DFT results

GaOF [P41212]
functional: r2SCAN meta-GGA
E_form: -2.44 eV per atom

monoclinic calcium metavanadate [C2/m, No. 12]
functional: r2SCAN meta-GGA
E_form: -2.81 eV per atom
observed: formation enthalpy = -2329 kJ/mol (298 K, Kubaschewski's thermochemical tables)